Computed values

LDA gives MoReS₃Te in P3m1 a density of states within about 0.2 eV of the Fermi energy of 0.357 states/eV per atom. PBE predicts that Ti₂NbTaSi₄ in Pmmm (biaxial ε∥ = +1.6%, (010) plane) has a density of states within about 0.2 eV of the Fermi energy of 0.553 states/eV per atom, a strain energy Es of 7.978 meV per atom and an average in-plane normal stress (+ tensile, − compressive) of 5.126 GPa. PBEsol predicts that Sr₂Fe₂OS₂F₂ in I4/mmm (FM state) has a density of states within about 0.2 eV of the Fermi energy of 0.441 states/eV per atom, a spin polarization near EF of -53.63 % and a highest spin moment of any atom of 3.326 μB. Experimentally, Sr2Fe2OS2F2 (I4/mmm) has an ordered moment of 3.3 μB (for Fe, 12 K, neutron powder diffraction). PBEsol gives MgAg in R3̄m a density of states within about 0.2 eV of the Fermi energy of 0.300 states/eV per atom and a mean Fermi velocity ⟨vF⟩ of 11.72 10⁵ m/s.